Computed values

hexagonal Ga₂Gd in P6/mmm, #191, +2% [11̄00] uniaxial strain
functional: PET-OMat-S (machine-learned potential)
V/N: 22 Å³/atom
experimental value: unstrained Ga2Gd (P6/mmm): volume 21.30 Å³/atom (diffraction)

CuHg2AlSe4 in Cm
functional: r2SCAN meta-GGA
V/N: 25 Å³/atom

cubic AlFe₂V in Fm3̄m, #225, -1% isotropic strain within the (001) plane
functional: DFT (PBEsol)
V/N: 11 Å³/atom

LaCoIr in Imma, at 10 GPa
functional: DFT (PBEsol)
V/N: 16 Å³/atom

Zr2Pt3 in Cmcm
functional: SOGGA
V/N: 17 Å³/atom

orthorhombic RhRu₃Y₂B₄C₂ in C222, #21
functional: DFT (PBEsol)
V/N: 12 Å³/atom

monoclinic HgCu₂SiSeTe₃ in Cm, #8, +1% isotropic strain within the (100) plane
functional: r2SCAN meta-GGA
V/N: 27 Å³/atom

cubic TiPbO₃
functional: DFT (PBEsol)
V/N: 12 Å³/atom
experimental value: TiPbO3 (P4mm): volume 12.68 Å³/atom (298 K, diffraction)

C3H5N9 in P-1
functional: HSE06+D3
V/N: 10 Å³/atom
experimental value: volume 9.92 Å³/atom (150 K, diffraction)

Cs2Mg2KTlTe4 in Cm
functional: MACE-MPA-0 (machine-learned potential)
V/N: 44 Å³/atom

tetragonal TaYSrBaO₆ in I4̄, #82
functional: HSE06 hybrid DFT
V/N: 15 Å³/atom

cubic Pd₇Hf in Fm3̄m, #225, at 4.5 gigapascals
functional: r2SCAN meta-GGA
V/N: 15 Å³/atom